He (Fm-3m) was studied in HSE06 (remark: HSE06's gap comes out well under the semilocal one, so its electrons may have settled in another state), where its computed smallest direct gap equals 17.34 eV and its computed band gap with SOC equals 17.31 eV.

KAgSe2 (C2/c) was studied in HSE06, where its computed smallest direct gap equals 1.75 eV and its computed band gap with SOC equals 1.56 eV.

Within HSE06, SrAgF4 (C2/m) is found to have a computed smallest direct gap of 3.16 eV.

m-ZrO2 was studied in GW (G0W0@r²SCAN), where its computed smallest direct gap equals 5.62 eV, its quasi-particle pole strength at the valence band top equals 0.76, its quasiparticle weight at the conduction band minimum equals 0.81, its computed band gap with SOC equals 5.58 eV and its computed SOC-corrected minimum direct gap equals 5.62 eV. Measurements on it find a smallest direct gap of 5.3 eV (monoclinic, electron energy loss spectroscopy) and a band gap of 5.5 eV.

Within HSE06, Na2MnFeF7 (Imma) is found to have a computed smallest direct gap of 2.06 eV.

C13H16Ru (P-1) was studied in r²SCAN+rVV10, where its computed smallest direct gap equals 3.45 eV.

NaBaTiNbO6 (F-43m) was studied in HSE06, where its computed smallest direct gap equals 3.05 eV and its computed band gap with SOC equals 3.02 eV.

Li3Tb2YS6 (C2/m) was studied in r2SCAN (remark: 4f levels left out), where its computed smallest direct gap equals 2.79 eV.

Within HSE06, CsNI (C2/m) is found to have a computed smallest direct gap of 4.55 eV, a computed band gap with SOC of 4.10 eV and a computed SOC-corrected minimum direct gap of 4.21 eV.

beta-MnO2 (P42/mnm) was studied in HSE06, where its computed smallest direct gap equals 1.76 eV. When MnO2 (P42/mnm) is measured, the band gap is 0.25 eV (pyrolusite).

Within HSE06, BaSbSe2F (P-1) is found to have a computed smallest direct gap of 2.11 eV, a computed band gap with SOC of 1.79 eV and a computed SOC-corrected minimum direct gap of 2.03 eV.

HgGe2S4 (I4/m) was studied in HSE06, where its computed smallest direct gap equals 2.04 eV, its computed band gap with SOC equals 2.04 eV and its computed SOC-corrected minimum direct gap equals 2.04 eV.

Within HSE06, C16H8F3NS3 (P-1) is found to have a computed smallest direct gap of 2.64 eV and a computed band gap with SOC of 2.43 eV.

RuSeS (P213) was studied in HSE06, where its computed smallest direct gap equals 1.71 eV and its computed band gap with SOC equals 1.41 eV.

Within HSE06, Cs3Rb3MnCl8 (R-3m) is found to have a computed smallest direct gap of 4.77 eV.

Within HSE06, C5H13NO (P212121) is found to have a computed smallest direct gap of 7.05 eV and a computed band gap with SOC of 6.99 eV.

Within HSE06, PdBr2 (C2/c) is found to have a computed smallest direct gap of 2.32 eV and a computed band gap with SOC of 1.84 eV.

Li2NbBr6 (R-3) was studied in HSE06, where its computed smallest direct gap equals 1.32 eV.

CuFeV2O7 (C2) was studied in HSE06, where its computed smallest direct gap equals 1.39 eV.

Within HSE06, β-Sr2SiO4 is found to have a computed smallest direct gap of 6.37 eV and a computed band gap with SOC of 6.34 eV.

Within HSE06, Li2CdIrF8 (Cmmm) is found to have a computed smallest direct gap of 2.15 eV.

Within HSE06, Na4CuTeO6 (C2/c) is found to have a computed smallest direct gap of 3.77 eV and a computed band gap with SOC of 3.72 eV.

Ba3CdSb2O9 (P-3m1) was studied in HSE06, where its computed smallest direct gap equals 2.10 eV, its computed band gap with SOC equals 1.92 eV and its computed SOC-corrected minimum direct gap equals 2.07 eV.

Within HSE06, Fr2RbGdCl6 (Fm-3m) is found to have a computed smallest direct gap of 6.17 eV and a computed band gap with SOC of 6.02 eV.